formula & symmetry & case & theory & result & experiment \\
\hline
Cd3Al2Ge3C2 & P-6m2 & at 3 GPa & PBEsol & mean atomic volume 17.9 Å^3/atom & - \\
Ga4InAs2Sb3 & R3m & +2% biaxial strain in the (0001) plane & PBEsol & lattice parameter along the a axis 4.345 angstrom; unit-cell parameter c 51.65 angstrom; crystallographic density Dx 5.363 g cm⁻³; average nearest-neighbour interatomic distance 2.568 angstrom; minimum first-shell distance around In 2.653 angstrom; distance from In to its farthest first-shell neighbor 2.825 angstrom & - \\
Li6In5Ga & P3m1 & - & PBE & E_form -0.28 eV atom⁻¹ & - \\
KAg2AsO4 & I-42m & -1.5% uniaxial strain along [110] & PBE & ΔE vs. the undeformed cell 0.465 meV atom⁻¹; applied uniaxial stress (σ > 0 for tension) -0.610 GPa & - \\
Pb2Si3C3Sn2 & R3m & - & PET-OMat-S (machine-learned potential) & mean atomic volume 18.6 Å^3/atom & - \\
GeSnO2 & P4mm & - & rev-vdW-DF2 & electron effective mass m* 0.28 m0 & - \\
SnCuGd & P63mc & +2% uniaxial strain along [1-100] & PBE & net spin moment 2.35 μ_B/atom & - \\
wurtzite CdTe & P63mc & at 1.5 GPa & WC & mean atomic volume 33.3 Å^3/atom & CdTe (F-43m) at ambient pressure: volume = 34.01 Å³/atom (diffraction) \\
Sn2NBr & - & free-standing 2D crystal, -0.8% uniaxial strain in its plane, at right angles to a shortest lattice vector & HSE06@PBE & calculated minimum direct band gap 1.186 eV & - \\
Si3GeSn2 & Imm2 & - & MACE-MPA-0 (machine-learned potential) & mean atomic volume 25.2 Å^3/atom & - \\
GaInAsSb & R3m & +0.5% biaxial strain in the (0001) plane & PET-OMat-S (machine-learned potential) & mean atomic volume 30.0 Å^3/atom & - \\
GaIn2As3 & Imm2 & -1% biaxial strain in the (001) plane & PBE+D3(BJ) & mean atomic volume 26.3 Å^3/atom & - \\
NiAgCu2In2 & P-6m2 & - & PBE & E_form 0.10 eV atom⁻¹ & - \\
Al4CuRh & Cmmm & - & PBEsol & mean atomic volume 16.4 Å^3/atom & - \\
TiSe2O6 & P21/c & +1.5% biaxial strain in the (100) plane & PBE & distance from Ti to its farthest first-shell neighbor 1.980 angstrom; lattice strain Δd/d0 of the (100) planes -0.755 % & - \\
Au & - & - & rVV10 & elastic stiffness coefficient c44 26.35 GPa; Hill-averaged Poisson ratio 0.437; speed of sound (longitudinal, polycrystalline) 2.996 km/s; shear sound speed (polycrystalline) 1.004 km/s; elastic Debye temperature θD 128.8 K & C44 = 42 GPa (cubic, single crystal, 296.5 K), Poisson's ratio = 0.425 (fcc, 293 K), longitudinal speed of sound = 3240 m/s (293 K, hard drawn), transverse speed of sound = 1.2 km/s (polycrystal, 295 K), Debye temperature = 165 K (compiled low-temperature limit) \\